Computed values

crystal; symmetry; system; functional; remark; V/N [Å³ per atom]; experimental value
Ta2Co; I4/mcm; -2% biaxial strain in the (110) plane; HSE06; -; 15.0; unstrained Ta2Co (I4/mcm): volume 15.49 Å³/atom (diffraction)
Au-In-Sn-Bi compound AuIn2SnBi; P3m1; -; r2SCAN; -; 27.4; -
cobalt carbide (Co2C); Pnnm; -1.2% uniaxial strain along [100]; r2SCAN; -; 8.8; unstrained Co2C (Pnnm): volume 9.38 Å³/atom (diffraction)
barium gold indium germanide (BaAuIn2Ge); I4mm; -; HSE06; -; 26.0; -
O2Po; Fm-3m; +1% biaxial strain in the (001) plane; HSE06; -; 13.5; unstrained O2Po (Fm-3m): volume 14.93 Å³/atom (diffraction)
manganese iron nitride (Mn5Fe3N2); I4/mmm; -; PBEsol; doubtful; 9.9; -
GeNa2Se4Zn; Pc; -; r2SCAN; -; 26.5; -
chalcostibite CuS2Sb; -; -0.8% uniaxial strain along [010]; r2SCAN; -; 20.9; unstrained CuS2Sb (Pnma): volume 20.70 Å³/atom (diffraction)